| Crystal | Symmetry | System | Functional | Remark | Calculated minimum direct band gap [eV] | experiment |
|---|---|---|---|---|---|---|
| Al3As2Sb | Cm | biaxially strained by +1% in the (001) plane | HSE06@PBE | - | 1.762 | - |
| NaSr2LaTi4O12 | P-42m | biaxially strained by +0.8% in the (001) plane | HSE03 | - | 3.025 | - |
| TiO2(B) | C2/m | - | HSE03 | - | 4.340 | TiO2 (anatase, I41/amd): smallest direct gap = 3.5 eV |
| α-GeS | - | ε_[010] = +2%, uniaxial | HSE06@PBE | - | 1.857 | unstrained GeS (Pnma): smallest direct gap = 1.6 eV (single crystal, room-temperature absorption) |
| AlN | F-43m | on the lattice of GaN | WC | - | 3.419 | AlN (F-43m): smallest direct gap = 5.93 eV (film, spectroscopic ellipsometry) |
| Mg3PAs | Pmm2 | +1.5% biaxial strain in the (010) plane | HSEsol | - | 1.938 | - |
| tetragonal perovskite BaTiO3 | - | biaxially strained by -2.4% in the (001) plane | GW (G₀W₀@PBE) | - | 4.276 | unstrained BaTiO3 (P4mm): smallest direct gap = 3.05 eV (298 K, optical absorption) |
| scandium aluminum nitride ScAl3N4 | Pm-3m | 8 GPa | PBE | - | 2.051 | - |
| SnMoS4 | P-6m2 | - | LDA | doubtful: the gap is so narrow that the bands may be crossed or inverted | 1.168 | - |
| Ba2F3Cl | R3m | - | HSE06@PBE | - | 7.447 | - |
| Pb3SeO6 | Cmcm | - | PBE0@PBE | - | 3.745 | - |
| Mo3WS5Se3 | P3m1 | - | HSE06@PBE | - | 2.014 | - |